When the neutral point defect Te_I in a sheet of CoTeI (cell size N_atoms = 36) is calculated with r2SCAN (remark: doubtful: the moment doesn't fit the electron count, so bands are partly filled on this k-mesh), the net spin moment of the cell is 2.445 μB and the largest spin moment on one atom is 0.507 μB.

We ran PBEsol on a neutral Po vacancy in La4PoTe3 in Pm-3m (32-atom cell, from the pure elements) and found that its formation energy is 3.29 eV.

We ran r²SCAN+SOC on Ga2Au2Y in I4/mmm, #139 and found that its theoretical band gap is 0.00 eV.

We ran r²SCAN+rVV10 on the point defect Cl_O (site 3 of 4) in Nb2Cu3O8 in P-1, #2 (x_Cl = 12.5%) (remark: not the ground state) and found that its net spin moment of the cell is 2 μB and its largest spin moment on one atom is 0.598 μB.

When Ag3Cu7 in P4/mmm is calculated with PBEsol, the lowest optical phonon at the zone centre (negative if imaginary) is 57.95 cm⁻¹.

When Al3ZnPd4La2 in C222, #21 is calculated with mBEEF, the density of states within about 0.4 eV of the Fermi level is 0.654 states/eV per atom.

We ran r2SCAN on the point defect Cu_Ni in Heusler SnNiRh2 (1/8 substitution) (remark: doubtful: the cells may be in different spin or electronic states, so their differences needn't come from the stated change) and found that its substitution energy is -0.69 eV.

We ran HSE06 on Ca substituting for Y (next to 1 Ni and 6 Pt) in Y3Pt2Ni in P21/m (1 in 12) and found that its substitution energy is 0.95 eV.

When YLuSc2O6 in R3 is calculated with r²SCAN+D3(BJ), the theoretical widest gap near the Fermi level is 5.089 eV and the theoretical gap between filled and empty levels is 5.089 eV.

We ran PBEsol on Fr2GeAs2 in Ibam and found that its bulk modulus is 17 GPa.

We ran HSE06 on MgZr2Mo in P4/mmm (remark: doubtful: it includes the strain energy of another functional's geometry) and found that its formation energy is -0.01 eV/atom.

When the point defect Sn_Al (next to 1 As and 3 P) in Al3In2P2As3 in Cm, #8 (1/15 substitution) is calculated with PET-OMat-S (machine-learned potential), the substitution energy is 1.22 eV.

We ran mBJ on CrGa2ScO6 in R3, #146 and found that its largest spin moment on one atom is 2.750 μB.

When Al2MgBaSi in Imm2, #44 is calculated with rev-vdW-DF2, the density of states within about 0.2 eV of the Fermi level is 0.301 states/eV per atom.

We ran r2SCAN on the point defect P_Bi in rhombohedral AlBiO3 (1/8 substitution) and found that its theoretical widest gap near the Fermi level is 3.119 eV and its theoretical gap between filled and empty levels is 3.119 eV.

We ran HSE06 on Ni7Pt5 in C2/m, #12 and found that its theoretical band gap is 0.00 eV.

We ran PBEsol on the (11-20) surface of MgBiO3 in R-3 (11.1 Å film) and found that its surface energy is 0.88 J/m2.

When Co6LiZnGa4 in I4/mmm is calculated with r2SCAN, the bulk modulus is 174 GPa.

When Ag2GeS2Te in Imm2, #44 is calculated with r²SCAN+D3(BJ), the volume is 24.8 Å³/atom.

We ran rVV10 on a neutral Te vacancy (site 4 of 4) in MoVTe4 in P-3m1 (36-atom cell, from the pure elements) and found that its formation energy is 1.92 eV.

We ran HSE06@PBE on a 2D slab of Sn2S3Se in Cm, #8 (1L) (remark: doubtful) and found that its electron affinity is 5.09 eV.

We ran r²SCAN+rVV10 on the neutral point defect Se_i in Bi3Sb3Se2Te7 in P1, #1 (cell size N_atoms = 30) and found that its theoretical widest gap near the Fermi level is 0.622 eV and its theoretical gap between filled and empty levels is 0.622 eV.

We ran HSE06 on the point defect Y_Zr in ZrHfMg2N4 in P2/m, #10 (1/4 substitution) and found that its theoretical widest gap near the Fermi level is 2.180 eV and its theoretical gap between filled and empty levels is 0.000 eV.

When the (10-10) surface of Au2Ag7 in P-62m (6.9 Å film) is calculated with r²SCAN+SOC (remark: doubtful), the work function is 4.68 eV.

We ran HSE06 on Ir3Se2Te4 in C2/m, #12 and found that its density of states within about 0.4 eV of the Fermi level is 0.143 states/eV per atom.

When a neutral Sr vacancy in Sr2Rh4Sn3Bi in P-4m2 (30-atom cell) is calculated with r2SCAN, the mean outward shift of the defect site's first shell of neighbours is -0.015 Å and the largest shift of a host atom is 0.096 Å.

We ran LDA on the point defect Al_Zn in Zn3Cu4 in R-3, #148 (x_Al = 8.33%) and found that its density of states within about 0.4 eV of the Fermi level is 0.253 states/eV per atom.

We ran PBEsol+DMFT on a neutral Hf vacancy (11-fold site) in Hf6NiTe2 in P31m (27-atom cell) and found that its largest lasting moment of a d shell in the paramagnet is 0.059 μB and its largest instantaneous moment of a d shell is 1.077 μB.

We ran rev-vdW-DF2 on the ZnMgSr2(110) surface in P4/mmm, #123 (d_slab = 8.2 Å) (remark: doubtful) and found that its density of states within about 0.2 eV of the Fermi level is 0.991 states/eV per atom.

We ran r2SCAN on the point defect In_Zn (site 1 of 2) in Zn2Hg3Mg2Te7 in P1, #1 (1/4 substitution) (remark: doubtful) and found that its substitution energy is 0.83 eV.

We ran PBEsol on EuH2C2O6 in Amm2, #38 and found that its lattice constant a is 4.860 Å, its lattice constant b is 15.26 Å and its lattice constant c is 7.857 Å. Measurements on it find a = 4.807, b = 15.195, c = 7.894 Å (101 K, diffraction, on the paper's own axes).

When the GeSiO4(010) surface in Cmmm, #65 (d_slab = 12.3 Å) is calculated with r2SCAN, the electron affinity is 4.97 eV.